Computed values

When Cs7Zn12InSe16 [Cm] is calculated with HSE06, the volume per atom is 29.1 Å3/atom.
We ran r2SCAN on TaW2Mo [P1] and found that its shear modulus G is 131 GPa and its Young's modulus of elasticity is 339 GPa.
When the (0001) surface plane of SrY3Zn2Si2Sb2 [R-3m] is calculated with r2SCAN, the E_vac − EF is 2.46 eV.
When BiReO4 [Cmcm] is calculated with r2SCAN, the bulk modulus is 148 GPa.
We ran r2SCAN+U+rVV10 on Ni2SnO4 [Fd-3m] and found that its ρ is 6.43 g/cm3 and its formation energy ΔEcp relative to the most competing phases is 74 meV per atom.
When the (311) surface plane of ZrGa2 [Cmmm] (slab: large) is calculated with r2SCAN, the DFT-r2SCAN adsorption energy of atomic hydrogen is -0.49 eV, the DFT-r2SCAN adsorption energy of atomic nitrogen is -1.36 eV and the r²SCAN adsorption energy difference ΔE_H* − ΔE_N* is 0.86 eV.
When O3-NaTiO2 [R-3m] is calculated with LDA, the shear modulus G is 97 GPa and the Young's modulus of elasticity is 240 GPa.
We ran r2SCAN on RbKHfO2(O2) [P21/c] and found that its shear modulus G is 18 GPa and its Young's modulus of elasticity is 47 GPa.
We ran r2SCAN on He_i in NaTi6O12 [C2/m] and found that its He–host binding energy for a single guest atom is -0.20 eV, its relaxation volume Ω_rel of an interstitial helium atom is 0.7 Å3 and its change in total magnetic moment of the cell on adding one He atom is 0.00 μ_B.
When the (132) surface plane of LaY2IrN [Cmcm] is calculated with r2SCAN, the E_vac − EF is 2.64 eV.
We ran HSE06 on Tl2Ge2S3 [R-3m] and found that its isolated monolayer bandgap (HSE06) is 0.88 eV.
When RaBa(O2)2 [P21/m] is calculated with HSE06, the theoretical smallest direct gap is 5.21 eV.
When Nb7MoCo8Sn8 [F-43m] is calculated with r2SCAN, the ρ is 8.68 g/cm3, the formation energy ΔEcp relative to the most competing phases is 35 meV per atom, the E_coh per atom is 4.97 eV atom⁻¹ and the electronic DOS g(EF) is 0.42 per eV per atom.
When the (01-12) surface of TiFeOs2Al2 [P-3m1] is calculated with r2SCAN, the surface energy γ is 2.45 J/m².
When CsMg2RhSb3O11(OH) [P-1] is calculated with r2SCAN, the ρ is 5.49 g/cm3, the formation energy ΔEcp relative to the most competing phases is 7 meV per atom and the E_coh per atom is 4.49 eV atom⁻¹.
When LiTi3O4 [Amm2] is calculated with r2SCAN, the max. atomic moment is 0.45 μ_B, the magnetic polarization J is 0.00 T, the magnitude of the spin polarisation of the Fermi-level density of states is 0.00 % and the energetic preference for ferromagnetism over the lowest-lying alternative ordering is -13 meV per magnetic atom.
When Sm6Ge2OsS14 [P3] is calculated with r2SCAN, the formation energy is -1.70 eV atom⁻¹.
When Ca2OSe [Pmmm] is calculated with r2SCAN, the ρ is 3.55 g/cm3, the formation energy ΔEcp relative to the most competing phases is 63 meV per atom and the E_coh per atom is 5.09 eV atom⁻¹.
We ran r2SCAN on the (20-1) surface plane of Cs4Bi2S [C2/m] (remark: on (20−1), C next to Cs, O to Bi and Cs) and found that its r2SCAN E_act for surface dissociation of CO2 (gas-phase initial state) is 1 eV, its ΔE‡_diss(CO2*, r²SCAN) is 1.74 eV, its transition-state energy ETS for dissociative adsorption of CO2 (r²SCAN) is 1.00 eV and its E_ads(dissociated CO2, adjacent fragments, r2SCAN) is 0.74 eV.
When BiV3O9 [C2221] is calculated with HSE06, the theoretical smallest direct gap is 4.06 eV.
When Er6PtCl10 [P-1] (start: r²SCAN) is calculated with G0W0 from r2SCAN (remark: 4f levels left out), the smallest direct quasiparticle gap from G0W0 on top of r2SCAN is 1.77 eV and the minimum direct gap minus fundamental gap from G0W0 on top of r2SCAN is 0.17 eV.
We ran HSE06 on α-MnS [Fm-3m] and found that its theoretical bandgap energy is 2.94 eV.
When Li5PbGa3F18 [P321] is calculated with r2SCAN+rVV10, the formation energy is -2.85 eV atom⁻¹.
We ran r2SCAN on rock-salt HfN [Fm-3m] (no spin) and found that its volume per atom is 11.6 Å3/atom. In experiments on HfN (Fm-3m), the volume is 11.53 Å³/atom (diffraction).
When the (001) surface plane of Ba2Th2ScSb3S2 [I4/mmm] is calculated with r2SCAN+rVV10, the surface energy γ is 0.45 J/m².
We ran r2SCAN+rVV10 on Cd(NH3)2Cl2 [C2/m] and found that its shear modulus G is 11 GPa and its Young's modulus of elasticity is 28 GPa.
When Ba7Ca8ZnO16 [P21] is calculated with r2SCAN0, the volume per atom is 17.0 Å3/atom.
We ran r2SCAN on Ca3N2 [P-1] and found that its ρ is 2.61 g/cm3, its formation energy ΔEcp relative to the most competing phases is 87 meV per atom and its E_coh per atom is 4.03 eV atom⁻¹. Measurements on Ca3N2 (Ia-3) find a density of 2.63 g/cm³ (given as specific gravity).
When SrGeTe2 [R-3m] is calculated with r2SCAN+rVV10, the formation energy is -0.93 eV atom⁻¹.
When SrGa2Te4 [P4/nbm] is calculated with r2SCAN+rVV10, the ρ is 5.37 g/cm3, the formation energy ΔEcp relative to the most competing phases is -20 meV per atom and the E_coh per atom is 3.45 eV atom⁻¹.
We ran r2SCAN on β-BaAlF5 and found that its formation energy is -4.07 eV atom⁻¹.
When the (301) surface of VPt8 [I4/mmm] is calculated with r2SCAN, the E_vac − EF is 5.51 eV.